PBE+SOC predicts that Cd in Fm-3m (remark: doubtful) has a mean carrier speed at the Fermi energy of 14.52 10⁵ m/s. DFT (LDA) predicts that Ti₃Ni₃Al₂ in Pm, No. 6 ((001) biaxial strain, ε_∥ = +2%, ε_⊥ = 0) has a DOS within ~0.2 eV of E_F of 0.923 states/eV per atom. optB88-vdW gives Cu4InGa3O8 in P-3m1 an electron band mass of 0.49 m_e. DFT-PBE gives SnZn₅S₆ in P3m1, No. 156 a ΔE_f of -0.69 eV atom⁻¹. DFT-PBEsol gives Mn₃PtO in P4̄m2, No. 115 (uniaxially strained by -0.8% along [110]) a volume per atom of 11.8 Å3/atom. DFT-PBE gives Dy₂V₁₂Co₅ in R3̄m, No. 166 a volume per atom of 14.6 Å3/atom. PW91 predicts that a sheet of Bi₃SbS₆ (remark: doubtful: it includes the strain energy of another functional's geometry) has a ΔE_f of -0.30 eV atom⁻¹. DFT (LDA) gives rhombohedral Sb a C44 of 39.55 GPa. As measured, it has a C44 of 39.5 GPa (295 K, quoted from Pace et al.).